First-principles data

TlF (Pm-3m) was studied in PBE, where its mean electron effective mass equals 0.24 m_e.
IrCoGe (P63/mmc) (at 12 GPa) was studied in PBE, where its density of states within about 0.2 eV of the Fermi level equals 0.646 states/eV per atom.
Fe₄Pt₅Ni₇ (No. 115) (+4.5% shear strain between [100] and [001]) was studied in PBEsol, where its mean distance to the nearest neighbour equals 2.512 Å, its shortest distance from Ni to its first shell of neighbours equals 2.490 Å and its longest distance from Ni to its first shell of neighbours equals 2.760 Å.
HfGeTi₂O₈ (No. 25) (-2% biaxial strain in the (001) plane) was studied in rev-vdW-DF2, where its mean electron effective mass equals 0.59 m_e.
InGa3Se4 (P3m1) (-1.5% biaxial strain in the (0001) plane, other dimensions held) was studied in PBEsol+D3 (remark: doubtful), where its mean electron effective mass equals 0.10 m_e.
Within LDA, AlPN₂ (No. 51) (remark: doubtful: it includes the strain energy of another functional's geometry) is found to have a formation energy of -0.39 eV/atom.
yttrium tantalate (No. 119) (on the lattice of ScTaO4) was studied in PBE0, where its computed band gap equals 4.88 eV. As measured, YTaO4 (P2/c) has an optical gap of 5.1 eV (at an unstated temperature, from absorption and luminescence, on a powder).
AlBAs₂ (No. 8) was studied in PBEsol, where its density of states within about 0.4 eV of the Fermi level equals 0.153 states/eV per atom.
Within PET-MAD-S 1.6+D3(BJ) (machine-learned potential), HfSnTe₂Se₂ (No. 5) (+1.5% uniaxial strain along [100]) is found to have a volume of 34.9 Å³/atom.
RbCaInP₂ (No. 115) was studied in PBE, where its mean electron effective mass equals 0.21 m_e.
Within SevenNet-l3i5 (machine-learned potential), Nb3WO8 (P2/m) is found to have a volume of 12.3 Å³/atom.
GdNi₅Ge (No. 194) was studied in PBE+U, where its volume equals 13.6 Å³/atom.
alpha-PbO2-type stannic oxide (No. 60) was studied in r2SCAN (remark: doubtful: it includes the strain energy of another functional's geometry), where its formation energy equals -1.87 eV/atom. Experimentally, SnO2 (tetragonal, P42/mnm) has a formation enthalpy of -580.7 kJ/mol, or -2.006 eV/atom (298 K).
WGePt (No. 38) was studied in PBE (remark: doubtful: the cells may differ in a second way, such as a distortion that only some of them made, so their differences needn't come from the stated change), where its mean distance to the nearest neighbour equals 2.721 Å, its lattice constant a equals 7.768 Å, its lattice constant b equals 3.894 Å, its lattice constant c equals 12.79 Å and its mean distance from the Pt site to its 10 nearest neighbours equals 2.815 Å.
A two-dimensional (2D) nanosheet of Bi₂Te₂Se (+0.8% biaxial strain in its plane) was studied in PBEsol (remark: without LO-TO splitting), where its highest zone-center phonon frequency equals 156 cm-1.
Within LDA, Ca₂TiSnO₆ (No. 123) is found to have a shear modulus (Hill average) of 99.90 GPa, a Young's modulus (Hill average) of 254.9 GPa, an elastic constant C11 of 320.1 GPa, an elastic constant C12 of 153.2 GPa and an elastic constant C13 of 99.27 GPa.
InGa₄P₃Sb₂ (No. 8) was studied in PBE, where its volume equals 25.8 Å³/atom.
Within GLLB-SC, CaAl₂HfO₆ (No. 155) (at 3 GPa) is found to have a computed band gap of 6.69 eV.
SrCaMn₂Bi₄ (No. 99) (+1.2% uniaxial strain along [100]) was studied in PBE (remark: not the ground state), where its volume equals 29.0 Å³/atom.
Al₃PAs₂ (No. 44) was studied in PET-OMat-S (machine-learned potential), where its volume equals 22.6 Å³/atom.
A two-dimensional (2D) nanosheet of bismuth(III) telluride (-1% biaxial strain in its plane) was studied in SevenNet-l3i5 (machine-learned potential), where its lowest optical phonon at the zone centre (negative if imaginary) equals 29.50 cm⁻¹.
MgCdCuO₃ (No. 63) was studied in rSCAN (remark: doubtful), where its density of states within about 0.4 eV of the Fermi level equals 0.289 states/eV per atom.
CuPdNiIn (No. 216) was studied in LDA, where its computed band gap equals 0.00 eV.
Mn₂FeNi (No. 123) was studied in PBEsol, where its volume equals 11.2 Å³/atom.
AgCu₄NiSn₂ (No. 38) was studied in PBEsol, where its density of states within about 0.2 eV of the Fermi level equals 0.383 states/eV per atom.
ThPt₂Si₂ (No. 139) (on the lattice of ThNi2Si2) was studied in AM05, where its density of states within about 0.2 eV of the Fermi level equals 0.488 states/eV per atom.
ordered Ta₀.₇₅Nb₀.₂₅C (No. 25) (+1.5% uniaxial strain along [001], other dimensions held) was studied in LDA, where its density of states within about 0.2 eV of the Fermi level equals 0.808 states/eV per atom, its energy relative to the unstrained cell equals 4.263 meV/atom and its uniaxial stress, positive in tension equals 7.992 GPa.
Fe5Co4Pt2Ni3 (P4mm) (+1.5% uniaxial strain along [001]) was studied in EAM (force field), where its volume equals 11.5 Å³/atom.
Within PBEsol+D3(BJ), ordered InP₀.₅Sb₀.₅ (No. 160) (remark: doubtful) is found to have a density of states within about 0.2 eV of the Fermi level of 0.049 states/eV per atom.
anatase-type ZrO2 (I41/amd) (+1.5% biaxial strain in the (001) plane) was studied in PBEsol, where its volume equals 14.4 Å³/atom. Experimentally, unstrained ZrO2 (P21/c) has a volume of 11.73 Å³/atom (298 K, diffraction).
ZrTaC₂ (No. 123) was studied in PET-OMAD-S (machine-learned potential), where its shear modulus (Hill average) equals 161.5 GPa, its Young's modulus (Hill average) equals 401.8 GPa, its elastic constant C11 equals 459.4 GPa, its elastic constant C12 equals 220.3 GPa, its elastic constant C13 equals 97.61 GPa and its elastic constant C33 equals 604.1 GPa.
Within PBE, HfZr₂N₃ (No. 139) is found to have a resistivity times mean free path, ρλ (along c) of 12.74 10⁻¹⁶ Ω m².